crystal	space group	system	experiment	theory	remark	result
Ti5HfCN5	Cm, monoclinic	-	-	BLYP	-	density of states within about 0.4 eV of the Fermi level 0.373 states/eV per atom
cubic spinel Ge3N4	-	-	-	revTPSS	-	calculated smallest direct gap 1.917 eV
Li3Ag3PAs	P3m1, trigonal	+1% strain applied along the [0001] axis	-	DFT (PBEsol)	-	mean transverse strain -0.132 %
B1 CsCl	-	+1% strain applied along the [111] axis	unstrained CsCl (Pm-3m): band gap = 8.3 eV	GW (G₀W₀@PBE)	-	calculated band gap 7.57 eV
TiZrCrN3	P3m1	-	-	AM05	-	net moment 0.00 μB/atom
Ru3PtTiSi5	P4mm	-	-	optB86b-vdW	doubtful: it includes the strain energy of another functional's geometry	energy of formation -0.49 eV/atom
CdTe	P63/mmc, hexagonal	-	-	DFT (r2SCAN)	-	density of states at the Fermi level 0.172 states/eV per atom; mean Fermi velocity 3.707 10⁵ m/s
Ge9C	Cm, monoclinic	(010)-plane biaxial strain: +3%, cell clamped out of plane	-	DFT (PBEsol)	-	mean distance to the nearest neighbour 2.318 Å; shortest distance from C to its first shell of neighbours 2.050 Å; longest distance from C to its first shell of neighbours 2.222 Å
ZnSe2	P63/mmc, hexagonal	-	-	revPBE+D3(BJ)	-	volume 19.5 Å³/atom
ordered InP0.4As0.6	Cm, monoclinic	-	-	GFN1-xTB (tight binding)	-	volume 27.4 Å³/atom
ordered Ga0.5Al0.5N	P3m1, trigonal	-3% (0001) biaxial strain	-	PET-OMAD-S (machine-learned potential)	-	energy relative to the unstrained cell 27.77 meV/atom; mean in-plane stress, positive in tension -14.16 GPa
zinc-blende InP	F-43m, cubic	-3% (001) biaxial strain	unstrained InP (F-43m): volume = 25.27 Å³/atom (diffraction)	DFT (PBEsol)	-	volume 24.6 Å³/atom